With BEEF-vdW, we obtain for Fe3Al2Si3O12 [Ia-3d] a lattice constant a of 11.675 Å. Measurements on it find a = 11.526 Å (almandine).
With r2SCAN+rVV10, we obtain for double perovskite AgTlCs2Br6 a calculated band gap of 0.00 eV. Experimentally, AgTlCs2Br6 (Fm-3m) has a band gap of 0.95 eV (double perovskite, direct, parity-forbidden transition).
Calculations on cubic Laves phase NbCr$_{2}$ with revPBE yield a net magnetic moment of 0.00 μB per atom.
With optB86b-vdW, we obtain for α-zirconium a volume of 22.8 Å³ per atom. Experiment gives Zr (P63/mmc) a volume of 23.28 Å³/atom (diffraction).